Computed values

Q: What does GGA-PBE give for CdZnSn2Sb4 (space group I-4) (remark: without LO-TO splitting)?
A: The maximum zone-center phonon frequency (no LO-TO splitting) is 174 cm-1.

Q: What does r²SCAN give for ScGa$_3$O$_6$ (space group Cm) (+3% biaxial strain in the (001) plane)?
A: The E$_{strained}$ − E$_{unstrained}$ is 10.19 meV per atom and the mean in-plane normal stress in the tension-positive convention is 5.587 GPa.

Q: What does r²SCAN+rVV10 give for PtOTe (space group P3m1)?
A: The heat of formation is -0.33 eV atom⁻¹.

Task: estimate the GGA-PBEsol result for a 2D form of ordered Ge$_{0.5}$Sn$_{0.5}$SSe (-2.4% biaxial strain in its plane).
Answer: IP 5.51 eV

Q: What does GGA-PBE give for a 2D form of ScFeCl$_6$?
A: The theoretical band gap E$_g$ is 0.83 eV.

Q: What does r²SCAN give for LaRh$_2$As$_2$ (space group P4/nmm) (+0.75% biaxial strain in the (001) plane)?
A: The lattice parameter a is 4.359 angstrom, the cell length c is 9.852 angstrom, the density ρ is 8.776 g/cm³, the mean NN distance is 2.636 angstrom, the shortest As–X distance (X in the first shell) is 2.455 angstrom and the distance from arsenic to the furthest atom in its first coordination sphere is 2.555 angstrom.
In the lab, unstrained LaRh2As2 (tetragonal CaBe2Ge2-type, P4/nmm) shows a = 4.313, c = 9.879 Å (powder XRD).

Q: What does GGA-PBE give for NaLi$_6$BiO$_6$ (space group R$\bar{3}$m)?
A: The hole conductivity effective mass (directional harmonic mean) is 1.731 m0, the Voigt–Reuss–Hill shear modulus is 26.34 GPa, the Young's modulus E in the Hill approximation is 71.37 GPa, the stiffness matrix element C11 is 122.3 GPa and the stiffness matrix element C12 is 68.25 GPa.

Q: What does GGA-PBEsol give for zinc-blende NbN (space group F$\bar{4}$3m)?
A: The average volume per atom is 13.1 Å3/atom.
In the lab, NbN (Fm-3m) shows a volume of 10.52 Å³/atom (diffraction).

Q: What does rev-vdW-DF2 give for AlB3N3P (space group Imm2)?
A: The average volume per atom is 11.4 Å3/atom.

Q: What does GGA-PBE give for HfGeO4 (space group I41/a) (remark: doubtful: the k-points may have missed a band edge, or a crossing of bands)?
A: The electron band mass is 0.45 m0.

Task: estimate the AM05 result for ordered GaTe$_{0.5}$S$_{0.5}$ (space group P4/mmm) (at 4 GPa).
Answer: density of states within about 0.2 eV of the Fermi energy 0.302 states/eV per atom and mean magnitude of the group velocity on the Fermi surface 9.734 10⁵ m/s

Q: What does PBE+D3 give for zinc-blende GaAs (space group F$\bar{4}$3m) (+1% biaxial strain in the (110) plane)?
A: The E$_{strained}$ − E$_{unstrained}$ is 2.184 meV per atom and the mean in-plane normal stress in the tension-positive convention is 1.399 GPa.

Q: What does PBE+D3(BJ) give for ordered InSe$_{0.25}$S$_{0.75}$ (space group P3m1)?
A: The stiffness matrix element C13 is 13.10 GPa, the stiffness matrix element C33 is 38.27 GPa, the stiffness matrix element C44 is 9.63 GPa and the ν$_H$ is 0.272.

Task: estimate the DFT-LDA result for rhombohedral Al1 O3 Ti1 (space group R3c, rhombohedral).
Answer: lattice parameter a 4.913 angstrom, cell length c 13.20 angstrom, density ρ 4.436 g/cm³ and mean NN distance 1.880 angstrom

Q: What does r²SCAN+rVV10 give for LiTi$_3$Se$_6$ (space group P$\bar{3}$m1)?
A: The density of states within about 0.2 eV of the Fermi energy is 0.394 states/eV per atom.

Q: What does PBEsol+D3 give for Mg$_3$CdZn$_2$O$_6$ (space group Cm) (-1.2% biaxial strain in the (001) plane)?
A: The average volume per atom is 12.4 Å3/atom.